Tl2PdBr4 [P4/mmm], neutral Br vacancy, periodic cell with 28 atoms / DFT-HSE06 (remark: doubtful) / calculated widest gap near the Fermi level: 1.554 eV
monoclinic yttrium niobate, Na on the Nb site, 1 out of 4 / DFT-HSE06 / calculated widest gap near the Fermi level: 2.812 eV / calculated gap between filled and empty levels: 2.812 eV / net spin moment of the cell: 4 μB / largest spin moment on one atom: 0.847 μB [expt.: undoped YNbO4 (monoclinic fergusonite, C2/c): band gap 4.55 eV (powder, UV-vis diffuse reflectance)]